DFT results

gurimite (barium orthovanadate), +1.5% uniaxial strain along [1-100], other dimensions held by PBE0 -> computed band gap Eg 6.1 eV; vs expt.: unstrained Ba3V2O8 (R-3m): band gap 3.8 eV (powder, diffuse reflectance)
dihafnium sulfide [P63/mmc], -1.2% biaxial strain in the (10-10) plane by MACE-MPA-0 (machine-learned potential) (remark: without LO-TO splitting) -> top zone-centre optical mode 286 cm^-1